Simulation summary

[DFT-r2SCAN] A15 V3Ir (#223): ρ_calc = 10.65 g/cc, decomposition energy ΔE_d (compound minus competing phases) = -146 meV atom⁻¹, cohesive energy of the solid = 5.85 eV atom⁻¹, total DOS at the Fermi energy = 0.45 per eV per atom
[DFT-r2SCAN] parawollastonite (CaSiO3) (P21/c): shear modulus = 51 GPa, elastic modulus (E) = 131 GPa
[DFT-r2SCAN] ScNi4As2 (#136): bulk modulus B_0 = 169 GPa
[DFT-r2SCAN] Mn3AlC (Pm-3m): α_sol (flat surface) = 49 %, light transmittance τ_v of a layer of thickness 200 nm under daylight illumination = 0.00 %, plasmonic FOM (−Re ε/Im ε) at 555 nm = 0.00, reflectance at 555 nm = 49 %
[DFT-r2SCAN] D022 NbAl3(112): E_surf = 1.82 J/m²
[Boltzmann equation in the hybrid HSE06] Zn2TeO5 (C2/c): relative coherence contribution to the lattice thermal conductivity at 300 K (BTE, HSE06) = 15.03 %, ratio of κ_L along the most conductive direction to that along the least conductive at 300 K (Boltzmann transport, HSE06) = 1.74, lattice thermal conductivity along the least conductive direction at 300 K (BTE, HSE06) = 2.43 W m-1 K-1, mean relative phonon linewidth at 300 K (BTE, HSE06) = 3.07 %, orientationally averaged κ_ph at T = 300 K from the BTE with HSE06 force constants = 3.29 W m-1 K-1, average lattice thermal conductivity at 300 K for a grain size of 20 nm (HSE06) = 2.14 W m-1 K-1
[r2SCAN+rVV10] Nb2CAs MAX phase: V/N = 14.3 Å³/atom
[DFT-HSE06] BaSi6ON8 (#44): theoretical bandgap = 5.65 eV
[DFT-r2SCAN] LiYS2 (#166): ρ_calc = 3.25 g/cc, decomposition energy ΔE_d (compound minus competing phases) = -46 meV atom⁻¹, cohesive energy of the solid = 5.02 eV atom⁻¹
[DFT-r2SCAN] double perovskite LiLa2RuO6: highest magnetic moment on any atom = 1.55 Bohr magnetons, J_s = 0.00 T, energetic preference for ferromagnetism over the lowest-lying alternative ordering = -16 meV per magnetic atom [experimental value: ordered moment 2.2 μB (powder, for Ru, neutron diffraction)]
[DFT-r2SCAN] ordered Hg0.25Zn0.75Te (#31): E_form = -0.47 eV atom⁻¹
[HSE06+D3] Rb2S (#62): theoretical direct gap E_g^dir = 3.30 eV, ρ_calc = 3.47 g/cc [experimental value: Rb2S (Fm-3m): density 2.91 g/cm³ (293 K)]
[Boltzmann equation in r2SCAN] thortveitite (Sc2Si2O7): proportion of κ_L due to wave-like phonon tunnelling at 300 K (Boltzmann equation, r2SCAN) = 4.33 %, max-to-min anisotropy ratio of the phonon thermal conductivity at 300 K from r²SCAN BTE calculations = 1.10, worst-direction phonon thermal conductivity k_ph at 300 K (Boltzmann transport, r2SCAN) = 8.97 W m-1 K-1, average relative linewidth ⟨Γ/ω⟩ at 300 K from the r2SCAN phonon Boltzmann equation = 1.75 %, r2SCAN direction-averaged lattice thermal conductivity κ_L at 300 K = 9.54 W m-1 K-1 [experimental value: thermal conductivity 9.3 W/(m K) (polycrystal, 295 K, steady-state thermoreflectance)]
[r2SCAN+rVV10] ordered MgTe0.2Se0.8 (#119): bulk modulus B_0 = 48 GPa
[G0W0@r2SCAN (with r2SCAN's spin-orbit coupling added)] CdIn2Se4 (I-42m): smallest direct bandgap in single-shot GW (G₀W₀) with spin–orbit effects = 1.82 eV, theoretical difference between the direct and fundamental band gaps (G0W0+SOC) = 0.00 eV
[HSE06, on the structure from r2SCAN+U, of the electrons alone, at long wavelengths] alpha-NiMoO4 (#12): linear birefringence = 0.090, refractive index (RI) = 2.088
[DD-RSH-CAM with spin-orbit coupling] In2TeS2 (#109): theoretical bandgap = 2.90 eV
[r2SCAN+D4] Sb2Te2S (#166): ρ_calc = 5.84 g/cc, decomposition energy ΔE_d (compound minus competing phases) = 6 meV atom⁻¹
[DFT-r2SCAN] Sc2O2Se (#194): V/N = 14.3 Å³/atom
[DFT-HSE06] Ti3SnO8 (#65): net spin moment = 0.00 μB/atom
[r2SCAN+U] Ni2V2O7 (P21/c) (remark: the magnetic order is undecided): net spin moment = 0.00 μB/atom
[DFT-r2SCAN] Sc2ZrO5 (#63): theoretical direct gap E_g^dir = 5.14 eV
[the Boltzmann equation for a metal (on r2SCAN's electron-phonon coupling, with PBEsol's spin-orbit correction)] Zr2PbSi3 (Pmmn): electron mean free path λ at 300 K (r2SCAN, with any SOC correction) = 6.3 nm, phonon-limited electrical resistivity at 300 K (r2SCAN, including any spin-orbit correction) = 48.63 uOhm cm, r2SCAN square-wire resistivity ρ (w = 8 nm, T = 300 K, any SOC correction included) = 59.6 uOhm cm, Drude relaxation time at 300 K (r2SCAN, with any spin-orbit correction) = 11.4 fs, electrical resistivity anisotropy ratio (max/min) = 4.02, electrical resistivity due to phonon scattering at 300 K along the least resistive direction = 35.83 uOhm cm
[DFT-HSE06] NdBiO2Cl2 (P4mm) (remark: 4f levels left out): theoretical direct gap E_g^dir = 3.90 eV